Computed values

Compound  Space group  System  measured  Functional  Result
AgCl  Fm-3m  on the lattice of AgBr  unstrained AgCl (Fm-3m): band gap = 3.25 eV (0 K, indirect)  HSE06@PBE  calculated E_gap 2.4 eV
rhombohedral bismuth  -  -  density = 9.8 g/cm³ (native bismuth), a = 4.53, c = 11.8 Å (rhombohedral)  PBE  ρ 9.433 g/cm³; average nearest-neighbor distance ⟨dNN⟩ 3.108 Å; lattice parameter a 4.581 Å; lattice parameter c 12.14 Å; avg. NN distance at the Bi site (6 neighbors) 3.345 Å
LiAg₂Cd  Fm3̄m, cubic  -  -  MACE-MPA-0 (machine-learned potential)  average volume per atom 18 A^3/atom
YAlN₂  R3̄m, rhombohedral  -  -  PBE  hole effective mass (harmonic mean over directions) 0.454 m₀
In₂AlAsSb₂  Imm2, orthorhombic  pressure: 3 GPa  -  r2SCAN  maximum first-shell Al–neighbour separation r_max 2.622 Å; volume change -5.017 %
Ti2GaAl  Cmmm  +0.75% uniaxial strain along [010]  -  PBEsol  average volume per atom 15 A^3/atom
BaSrTi₂O₆ (BST50)  Cm, monoclinic  -  BaSrTi2O6 (alloy, Pm-3m): smallest direct gap = 3.96 eV (film, optical transmittance)  HSE06  calculated minimum direct band gap 4.106 eV
ordered InTe₀.₅S₀.₅  R3̄m, rhombohedral  -  -  r2SCAN  mean density of states in a window of roughly ±0.2 eV centred on EF 0.474 states/eV per atom; mean Fermi velocity ⟨vF⟩ 7.343 10⁵ m/s